First-principles data

DFT (r2SCAN) predicts that LaCu$_{3}$ (No. 166) has an average surface energy of the equilibrium crystal shape of 1.072 J m-2, a relative area of the most exposed facet family in the Wulff construction of 43 %, a flatness of the crystal's equilibrium form of 1, an elongation of the Wulff shape of 1.05, a sphericity (Wulff construction) of 0.97 and a nanoparticle formation energy (size 5 nm) of 0.030 eV per atom.

DFT-PBEsol predicts that the Ti$_{4}$Zn$_{2}$O(100) surface (No. 12) has a specific surface energy of 1.85 J m-2.

DFT (r2SCAN) gives the Li$_{3}$Ga$_{2}$(01$\bar{1}$2) surface (No. 166) a work function φ of 2.97 eV.

DFT (r2SCAN) gives LaPtAl4 (Cmcm) a modulus of rigidity (G) of 59 GPa and a Young's modulus of elasticity of 145 GPa.

r2SCAN+rVV10 predicts that AuInSe$_{2}$ (No. 12) has a crystal density of 7.30 g/cm³ and a cohesive energy of the solid of 3.32 eV per atom.

Experimentally, IrGa3 (P42/mnm) has a formation enthalpy of -165 kJ/mol (298 K, direct synthesis calorimetry). DFT (r2SCAN) predicts that IrGa3 (P63/mmc) has an enthalpy of formation of -0.29 eV per atom.

DFT-PBEsol gives the (121) surface of La3Pd4Zn4 (Immm) a work function φ of 3.60 eV.

DFT-PBEsol gives the orthorhombic Pt$_{3}$Si(010) surface a work function φ of 5.33 eV.